Simulation summary

* delta-NbN: vdW-DF-cx volume 10.7 Å³/atom; vs measured: volume 10.57 Å³/atom (diffraction)
* Na2CeYSe4 [C2/m]: DFT-r2SCAN (remark: doubtful: it includes the strain energy of another functional's geometry) formation energy -1.95 eV/atom
* MgCdTe2 [I-42d]: WC calculated band gap 1.33 eV
* MgCuO2 [R-3m]: LDA (VWN) net magnetic moment 0.00 μB/atom